[vdW-DF2] HgInBr [F-43m]: theoretical smallest direct gap = 2.265 eV
[HISS+SOC] rhombohedral Ga3AlBAs5 [#160]: theoretical smallest direct gap = 0.978 eV, hole mass (harmonic mean over directions) = 0.182 m_e
[r2SCAN] rhombohedral NaLaIn2Cl6 [#146]: theoretical smallest direct gap = 3.885 eV
[GW (G0W0 from HSE06)] cubic Sr4Zr3PbO12 [#229]: theoretical smallest direct gap = 4.804 eV
[LDA] BN [Fm-3m]: theoretical smallest direct gap = 5.869 eV; vs experimental value: BN (hexagonal (h-BN), P63/mmc): smallest direct gap 6.4 eV (film, 300 K, photocurrent spectroscopy)
[PBEsol] hexagonal ordered Cd0.5Zn0.5Se [#186]: theoretical smallest direct gap = 0.634 eV; vs experimental value: Cd0.5Zn0.5Se (alloy, F-43m): band gap 2.1 eV (experimental value quoted from Adachi's 2009 compilation)
[evGW0@PBEsol] orthorhombic Hf2SiGeO8 [#21]: theoretical smallest direct gap = 5.840 eV
[LC-ωPBE] rhombohedral SnZnS2 [#160]: theoretical smallest direct gap = 6.186 eV
[HSE06] trigonal K2GeH6 [#164], on the lattice of K2SiH6: theoretical smallest direct gap = 2.011 eV
[DSH] MgZn2S3 [Cmc21]: theoretical smallest direct gap = 4.579 eV
[GLLB-SC] delta-GaSe [#186], -2% uniaxial strain along [1-100]: theoretical smallest direct gap = 2.013 eV; vs experimental value: GaSe (P63mc): band gap 3.5 eV (film, 1 layer, 77 K, scanning tunnelling spectroscopy)
[TPSSh] rhombohedral Cs2KInCl6 [#148]: theoretical smallest direct gap = 4.861 eV
[LDA] tetragonal ordered Mg0.6Zn0.4Te [#119]: theoretical smallest direct gap = 1.514 eV
[MVS] trigonal MgCdZnS3 [#156]: theoretical smallest direct gap = 2.817 eV
[DD-r²SCANH] orthorhombic BaIBr [#62]: theoretical smallest direct gap = 5.551 eV; vs experimental value: band gap 5.58 eV (measured exciton peak)
[PBEsol] ScInN2 [P-3m1]: theoretical smallest direct gap = 1.081 eV